First-principles data

GGA-PBEsol run on Hf₃Te₂Se (R32) finished: bulk modulus B = 118 GPa
HSE06 hybrid DFT run on YGa₂AlAs₄ (I4̄2m) finished: bulk modulus B = 64 GPa
r2SCAN meta-GGA run on AgAlSiTe₄ (I4̄) finished: bulk modulus B = 32 GPa
PET-OMAD-S (machine-learned potential) run on Ta4Nb2V (Cmmm) finished: bulk modulus B = 175 GPa
HSE06 hybrid DFT run on CaAuAgIn (F-43m) finished: bulk modulus B = 61 GPa
GGA-PBEsol run on NiTe₂ (Pa3̄) finished: bulk modulus B = 94 GPa; vs lab value: NiTe2 (P-3m1): bulk modulus = 53.3 GPa (synchrotron powder XRD at room temperature)
rVV10 run on TiSn₂Se₆ (C2/m) finished: bulk modulus B = 36 GPa
GGA-PBEsol run on Na₂InLaIBr₅ (P1) finished: bulk modulus B = 15 GPa